DFT results

Crystal; Symmetry; Case; experimental value; Method; Remark; Result
Ho3Tl4; R-3; -; -; DFT (r2SCAN); 4f moments left out; total magnetic moment per atom 0.00 μB per atom
Y₁₀Pt₅Bi; P4/nbm; species: H2 N2 O2; -; DFT (r2SCAN); -; "−ΔE_rxn for H₂ uptake 2.10 eV per molecule; H₂ mass uptake (step 1) 0.29 %; −ΔE_rxn for N₂ uptake 7.24 eV per molecule; N₂ mass uptake (step 1) 2.0 %; −ΔE_rxn for O₂ uptake 12.51 eV per molecule; O₂ mass uptake (step 1) 3.5 %"
Zn₄Be₆Ge₃Si₇N₂₀; P2₁; -; -; hybrid DFT (HSE06); -; E_f -0.92 eV per atom
YPt2; Fd-3m; -; -; DFT-PBEsol; -; "mass per unit volume 14.53 g/cm^3; energy relative to the most stable decomposition products -22 meV atom⁻¹; D(EF) 0.51 per eV per atom"
Ba₄Zn₅As₄O₃(170) surface; C222₁; -; -; r²SCAN+rVV10; -; IP 3.57 eV
RaBa3Al8O16; P-31m; -; -; DFT (r2SCAN); -; K0 96 GPa
Rb₈Hg₄InVSi₂Te₁₆; P4̄2m; -; -; r²SCAN+rVV10; -; E_f -0.68 eV per atom
Sr2Nb2SiO7; Pmc21; -; -; DFT (r2SCAN); -; E_f -3.02 eV per atom
Ca₃Y₂SiS₄; C2/m; -; -; hybrid DFT (HSE06); -; theoretical band gap 0.67 eV
Ca₃SbBO₃; P6₃/mmc; gap: HSE06; -; the Bethe-Salpeter equation (on r²SCAN's bands, from HSE06's gap); -; energy of the lowest optically active exciton (with Eg from HSE06) 2.74 eV
CsB₄CN₃; P6₃/mmc; -; -; hybrid DFT (HSE06); -; theoretical band gap 2.20 eV
Mg₃Cd₃Te₂Se₄(116) surface; P4̄m2; -; -; r²SCAN+rVV10; -; IP 6.06 eV
Li₁₂Ge₂S₅; R3̄m; -; -; r²SCANh; -; E_f -1.26 eV per atom
BeSi2B2; P63mc; -; -; hybrid DFT (HSE06); -; theoretical direct gap Eg^dir 2.22 eV
Rb5AsSe4; P21; -; -; HSE06+D3; -; volume per atom 35.8 Å^3/atom
Os₂TaSi(331) surface; Fm3̄m; -; -; DFT (r2SCAN); -; vacuum work function 4.80 eV
Ta20N19; R-3m; (01-12) surface; -; DFT (r2SCAN); -; γ_surf 3.04 J m-2
FeW₄(N₂)₂(N₃)₂₂Br; P1; -; -; hybrid DFT (HSE06); -; theoretical band gap 0.49 eV
Ta₂NbB₆; R3̄m; -; -; DFT (r2SCAN); -; volume per atom 9.6 Å^3/atom
h-MgO; P6₃/mmc; -; MgO (Fm-3m): bulk modulus = 160.3 GPa (isothermal); DFT (r2SCAN); -; K0 138 GPa
AgPaO₃; R3̄c; -; -; DFT (r2SCAN); -; E_f -2.73 eV per atom
Tm₃Rh₂Ge₂(100) surface; Pbcm; -; -; DFT (r2SCAN); -; γ_surf 1.35 J m-2
HfTiO₄; Pmma; -; -; DFT (r2SCAN); -; theoretical direct gap Eg^dir 2.62 eV
Li₂Zn₂S₃; P4₂/nmc; -; -; DFT (r2SCAN); -; volume per atom 17.7 Å^3/atom
Bi₁₁CuTa₃ReO₂₈; P1; -; -; hybrid DFT (HSE06); -; "theoretical direct gap Eg^dir 2.21 eV; mass per unit volume 8.81 g/cm^3"
chernovite (YAsO₄); -; -; volume = 12.40 Å³/atom (diffraction); DFT (r2SCAN); -; volume per atom 13.1 Å^3/atom
Be₈Ge₈BiP₁₅(12̄0) surface; P1; -; -; DFT (r2SCAN); may be polar; γ_surf 1.06 J m-2
InGaTeO₆; P3̄1c; non-spin-polarized; -; r²SCAN+rVV10; -; E_f -1.55 eV per atom
Cu₃WO₆; Pa3̄; -; -; DFT (r2SCAN); -; K0 131 GPa
GaAl₂P₃; Cc; -; -; hybrid DFT (HSE06); -; theoretical band gap 2.29 eV
corundum-type V2O3; R-3c; -; V2O3 (C2/c): band gap = 0.6 eV (at an unstated temperature); SCAN; -; theoretical direct gap Eg^dir 0.51 eV
Ti₃₀WMo₆N₃₉; P1; -; -; DFT (r2SCAN); -; total magnetic moment per atom 0.00 μB per atom